## HfO₆Sr₂Zr [No. 99]
GGA-PBEsol results
ΔEf: -3.4 eV atom⁻¹

## HfO₆Ti₂ [No. 164]
GGA-PBEsol results
ΔEf: -3.1 eV atom⁻¹

## K₂PdBr₄ (potassium tetrabromopalladate) [No. 123]
r²SCAN results
ΔEf: -1.5 eV atom⁻¹
lab value: formation enthalpy -938.1 kJ/mol (298.15 K, National Bureau of Standards selected thermochemical value)

## CuTi [No. 166]
PET-OMat-S (machine-learned potential) results
ΔEf: 0.1 eV atom⁻¹
lab value: CuTi (P4/nmm): formation enthalpy -22.2 kJ/mol (powder, calorimetry)

## HfZrS4 [P2/m]
GGA-PBE results
remark: doubtful: it includes the strain energy of another functional's geometry
ΔEf: -1.6 eV atom⁻¹

## NiSi₂Ti [No. 31]
GGA-PBEsol results
remark: doubtful: it includes the strain energy of another functional's geometry
ΔEf: -0.6 eV atom⁻¹

## Zn3SeTe2 [P3m1]
AM05 results
ΔEf: -0.5 eV atom⁻¹

## HfSi₄TaTi₂ [No. 47]
MS2 results
remark: doubtful: it includes the strain energy of another functional's geometry
ΔEf: -0.3 eV atom⁻¹

## Al₂As₂GaP [No. 44]
PET-OMAD-S (machine-learned potential) results
ΔEf: -0.4 eV atom⁻¹

## Al₂Fe₄Mg₃ [No. 2]
GGA-PBE results
ΔEf: -0.1 eV atom⁻¹

## WSeS [P-6m2]
PBE+D3(BJ) results
ΔEf: -0.7 eV atom⁻¹

## AsGaInP [No. 160]
GGA-PBE results
ΔEf: -0.2 eV atom⁻¹

## As₄GaIn₃ [No. 25]
GGA-PBEsol results
ΔEf: -0.2 eV atom⁻¹

## rock salt titanium mononitride
GGA-PBE results
ΔEf: -1.7 eV atom⁻¹
lab value: formation enthalpy -80.5 kcal/mol (face-centred cubic)

## In₂STe [No. 8]
DFT-LDA results
remark: doubtful: it includes the strain energy of another functional's geometry
ΔEf: -0.4 eV atom⁻¹

## Bi₂Co₂NbSc [No. 160]
PET-OMat-S (machine-learned potential) results
ΔEf: -0.2 eV atom⁻¹